Formula  Symmetry  Theory  Result  observed
CaRuAl  Imma, no. 74  DFT-r2SCAN  magnetization M 0.25 μB per atom  -
ZrIrAs  P63mc, no. 186  DFT-r2SCAN  calculated direct gap Eg^dir 0.06 eV  -
KNa3Pd10P20  P-1, no. 2  DFT-r2SCAN  magnetization M 0.00 μB per atom  -
TaNi5  F-43m, no. 216  DFT-r2SCAN  magnetization M 0.00 μB per atom  -
Co3Sn6RuTe6  R-3  DFT-r2SCAN  shear modulus μ 48 GPa; E-modulus 121 GPa  -
CsY2CuTa4O14  P21/c, no. 14  DFT-HSE06  V/N 15.0 Å3/atom  -
Cu2MgSiS4  I-4  the study of doping limits (r2SCAN, against HSE06's band edges)  p-type Fermi-level pinning energy above the valence-band maximum 0.45 eV; n-type dopability limit below the conduction-band minimum (CBM) 1.90 eV  -
TiO2  Pbca, no. 61  DFT-r2SCAN  shear modulus μ 106 GPa; E-modulus 273 GPa  TiO2 (P42/mnm): shear modulus 111.6 GPa (Hill average of measured elastic constants); TiO2 (phase not stated): Young's modulus 289.4 GPa (single crystal)